Computed values

AM05 gives hexagonal hafnium diboride (pressure: 16 GPa) a V/N of 9.2 Å³ per atom. In experiments on HfB2 (P6/mmm) at ambient pressure, the volume is 9.90 Å³/atom (diffraction).
DFT-r2SCAN predicts that a sheet of ordered Hf0.5Zr0.5Se2 (+3% uniaxial strain along the shortest lattice vector) has a VBM depth below vacuum of 5.82 eV.
rSCAN gives ordered In0.5Ga1.5O3 [Cm] an average electron effective mass of 0.24 mₑ.
DFT-PBEsol gives tetragonal strontium titanate [I4/mcm] ([001] axis strained by +2%, remaining dimensions unchanged) (remark: without LO-TO splitting) a maximum zone-center phonon frequency (no LO-TO splitting) of 795 cm⁻¹. In the lab, unstrained SrTiO3 (cubic perovskite, Pm-3m) shows a highest zone-centre phonon of 546.1 cm⁻¹ (single crystal, 300 K, FTIR reflectivity).
DFT-PBE predicts that TaNbMo2P4 [Imm2] has a V/N of 15.2 Å³ per atom.
DFT-PBE gives VMoGe4 [P21/m] (-1% uniaxial strain along [100]) a DOS within ~0.4 eV of E_F of 0.460 states/eV per atom, an E_strained − E_unstrained of 0.981 meV/atom and a stress along the uniaxial loading direction (positive for tension) of -1.974 GPa.
DFT-PBEsol predicts that ordered Sn0.5Ge0.5Te [Cm] has a V/N of 28.4 Å³ per atom.
WC gives cubic SrVO3 a theoretical electronic band gap of 0.00 eV.
DFT-PBEsol predicts that silica [P6422] ((11-20) biaxial strain, ε = -3.6%) (remark: doubtful) has a harmonic average of the effective mass of holes over crystal directions of 2.491 mₑ.
DFT-PBE predicts that NbAg [P4/mmm] ((001) biaxial strain, ε = +3%) has a DOS within ~0.2 eV of E_F of 0.962 states/eV per atom and a mean Fermi speed of 5.256 10⁵ m/s.
DFT-PBE gives face-centered cubic palladium a second-order elastic constant C44 of 63.80 GPa, a ν (Hill average) of 0.381, a longitudinal wave velocity of the polycrystalline aggregate of 4.431 km s⁻¹, a v_t (polycrystal) of 1.943 km s⁻¹ and a Debye temperature (elastic) of 263.1 K. Measurements on it find a C44 of 70.77 GPa (single crystal, 220 K), a Poisson's ratio of 0.393 (polycrystal, 291 K, cast), a longitudinal speed of sound of 4540 m/s, or 4.54 km/s (fcc, 293 K), a transverse speed of sound of 2.005 km/s (cubic, 0 K) and a Debye temperature of 275 K (from elastic constants, elastic constants extrapolated to 0 K).
DFT-PBE gives MnCu2 [Pnma] ([100] axis strained by +4.5%, remaining dimensions unchanged) an average nearest-neighbor distance of 2.599 Å, a shortest Mn–neighbor distance in the first coordination shell of 2.576 Å and a d_max from Mn to its first coordination shell of 2.742 Å.